First-principles data

Calculations on NiAs-type titanium monoantimonide (P63/mmc) with PBE yield an atomic volume of 22.1 Å³/atom. When it is measured, the volume is 22.91 Å³/atom (diffraction).
Calculations on Ni2InSb (Immm) (P = 6 GPa) with PET-OMat-S (machine-learned potential) yield an atomic volume of 15.5 Å³/atom.
Calculations on MnFeNi6 (P4/mmm) with PBE yield an atomic volume of 11.3 Å³/atom.
Calculations on Lu2Bi2AsCl (P3m1) (at 4 GPa) with r2SCAN+D3(BJ) yield an atomic volume of 25.7 Å³/atom.
Calculations on ReRu9 (P-6m2) (+1% biaxial strain parallel to (0001)) with LDA yield an atomic volume of 13.3 Å³/atom.
With r2SCAN, we obtain for MgGeAs2 (I-42d) an atomic volume of 24.6 Å³/atom.
With PBE, we obtain for Dy3Mn2Sn9 (Immm) an atomic volume of 25.3 Å³/atom.
With PET-OMat-S (machine-learned potential), we obtain for Hf3Sn3N8 (R3) an atomic volume of 15.6 Å³/atom.
Calculations on ordered Mo0.5W0.5Se2 (P-3m1) with GFN1-xTB (tight binding) yield an atomic volume of 19.3 Å³/atom.
With PBEsol, we obtain for TiTaC2 (R-3m) (under uniaxial strain of +1.6% in the [1-100] direction) an atomic volume of 10.6 Å³/atom.
Calculations on Pt3Ni4Ge3Si (P3m1) (+0.8% biaxial strain parallel to (0001)) with MACE-MPA-0 (machine-learned potential) yield an atomic volume of 14.5 Å³/atom.
With MACE-MPA-0 (machine-learned potential), we obtain for In3PAsSb (Pm) an atomic volume of 30.6 Å³/atom.
Calculations on ordered Cd0.75Zn0.25Se (P21) (under uniaxial strain of +1.5% in the [001] direction) with r2SCAN yield an atomic volume of 27.3 Å³/atom.
With CHGNet 0.3.0 (machine-learned potential), we obtain for SnSi7 (Amm2) (+2% biaxial strain in the (001) plane) an atomic volume of 22.5 Å³/atom.
With MEAM (force field), we obtain for body-centered cubic nickel an atomic volume of 10.9 Å³/atom. In the lab, Ni (Fm-3m) shows a volume of 10.94 Å³/atom (diffraction).
With r2SCAN, we obtain for ordered Cd0.75Mg0.25S0.5Se0.5 (Cmm2) an atomic volume of 26.4 Å³/atom.
Calculations on ZrNbCN (P4/mmm) (under uniaxial strain of -1.5% in the [001] direction) with r2SCAN yield an atomic volume of 11.7 Å³/atom.
Calculations on scandium niobate (P-4m2) (P = 5 GPa) with PBE yield an atomic volume of 10.5 Å³/atom.
With Tersoff (force field), we obtain for ordered Si0.5Ge0.5 (P3m1) (P = 1 GPa) an atomic volume of 21.0 Å³/atom.
With PBEsol, we obtain for InBNP (P3m1) (-2.4% biaxial strain parallel to (0001)) an atomic volume of 13.2 Å³/atom.
Calculations on IrCuAl4 (I422) with PBE yield an atomic volume of 15.4 Å³/atom.
Calculations on K2S2O4ClF (Pm) with LDA (remark: doubtful: it relaxed to a cell whose proportions differ from the given one's by over 8%) yield an atomic volume of 16.7 Å³/atom.
With MACE-MPA-0 (machine-learned potential), we obtain for Hf2ZrGeO8 (Pmm2) an atomic volume of 11.2 Å³/atom.
With PBEsol, we obtain for BaIn2 (P4/nmm) an atomic volume of 33.2 Å³/atom.